Calculated properties

| Formula | Symmetry | Case | Theory | Remark | Result | experiment |
|---|---|---|---|---|---|---|
| PtCu3 | Pm-3m | (111) surface, 6.5 Å film | PBE | - | surface energy 1.37 J/m² | - |
| ordered Sr0.5Ca0.5H2(100) slab | #31 | d_slab = 7.5 Å | PBE | - | ionization energy 4.34 eV | - |
| H2CdO2 | - | neutral O vacancy in a sheet, 35-atom simulation cell | LDA | doubtful | electron affinity 1.99 eV | - |
| Pb2SSe | R-3m | (11-20) surface, 8.5 Å film | PBEsol | - | electron affinity 3.54 eV | - |
| Na2LiNi3O6(001) slab | #2 | d_slab = 6.2 Å | PBE | - | ionization energy 3.17 eV | - |
| LaMnSi2(001) slab | #63 | d_slab = 4.0 Å | PBEsol | - | mean distance to the nearest neighbour 2.543 Å; distance between the film's outermost nuclei 2.129 Å; shortest distance between two atoms 2.372 Å | - |
| MnSiSb2(11-20) slab | #156 | d_slab = 8.1 Å | PBEsol | - | magnetic moment 0.75 μB per atom | - |
| ordered MoSe0.5Te1.5 | #156 | substitutional Sb impurity at the Te site (site 3 of 3), site fraction 1/12 | LDA | doubtful | net spin moment of the cell 0.000 μB; largest spin moment on one atom 0.000 μB | - |
| ordered Ge1.5Si1.5N4 | #6 | - | LDA | - | lattice constant a 7.783 Å; lattice constant b 2.979 Å; lattice constant c 7.808 Å | - |
| NiCuAl2(110) slab | #123 | d_slab = 10.2 Å | PBEsol | - | mean distance to the nearest neighbour 2.467 Å; distance between the film's outermost nuclei 8.372 Å; shortest distance between two atoms 2.382 Å | - |
| Cd2Hg2ZnTe5(11-20) slab | #160 | d_slab = 6.9 Å | LDA | doubtful: it includes the strain energy of another functional's geometry | surface energy 0.31 J/m² | - |
| wurtzite GaN | P63mc | (10-10) surface, 11.0 Å film | HSE06@PBE | - | computed smallest direct gap 2.863 eV | bulk GaN (wurtzite, P63mc): band gap = 3.45 eV (298 K) |
| NaZrAl4 | #6 | substitutional In impurity at the Al site (site 1 of 4), site fraction 1/16 | LDA | doubtful: it includes the strain energy of another functional's geometry | substitution energy 0.01 eV | - |
| Ti2Ru2IrRhAl2 | #107 | substitutional Ni impurity at the Ir site, site fraction 1/4 | LDA | doubtful: it includes the strain energy of another functional's geometry | substitution energy 1.11 eV | - |
| YTh3P8 | #6 | - | PBEsol | - | mean distance from Th to its 9 nearest neighbours 2.950 Å; mean distance from Y to its 9 nearest neighbours 2.896 Å | - |
| B1 lithium fluoride | - | - | HSE06@PBE | - | computed smallest direct gap 11.54 eV | band gap = 13.6 eV (direct, at zone centre) |
| AuTlSe2(100) slab | #119 | d_slab = 3.7 Å | LDA | doubtful: the cells may differ in a second way, such as a distortion that only some of them made, so their differences needn't come from the stated change | density of states within about 0.2 eV of the Fermi level 1.148 states/eV per atom | - |
| boron nitride | #187 | - | HSE06 | - | computed band gap 5.64 eV | optical gap = 6.04 eV (deep-UV cryogenic micro-photoluminescence of the exciton) |
| PtCu2(100) slab | #139 | d_slab = 4.1 Å | PBE | - | density of states within about 0.2 eV of the Fermi level 0.706 states/eV per atom | - |
| HfTi3O8 | Cm | N substituting for O (site 2 of 8), 4.17% N | PBEsol | - | lattice constant a 12.56 Å; lattice constant b 3.834 Å; lattice constant c 8.744 Å; mean distance from the doped site to its 2 nearest neighbours 1.920 Å; change in volume per atom 0.409 % | - |
| Sc3InGa2Al2O12 | #146 | - | MACE-MPA-0+D3(BJ) (machine-learned potential) | - | elastic constant C44 84.95 GPa; highest zone-centre vibration of the computed cell 699.7 cm⁻¹; energy of mixing from In2GaAlO6 and Sc2GaAlO6 in the R3 structure 4.890 meV/atom; Poisson's ratio (Hill average) 0.285; longitudinal speed of sound in a polycrystal 7.619 km/s; transverse speed of sound in a polycrystal 4.176 km/s | - |
| Ga2AsN | #115 | - | PBEsol | - | shear modulus (Hill average) 45.66 GPa; Young's modulus (Hill average) 120.1 GPa; energy of mixing from GaAs and GaN in the F-43m structure 321.5 meV/atom | - |
| pilsenite (Bi4Te3) | #166 | (11-20) face, d_slab = 8.9 Å | HSEsol | - | computed smallest direct gap 0.518 eV | - |
| PtSeTe | #156 | neutral Pt-on-Te antisite defect, 27-atom host supercell, chemical potentials taken from the elemental phases | PBE | - | formation energy 0.78 eV | - |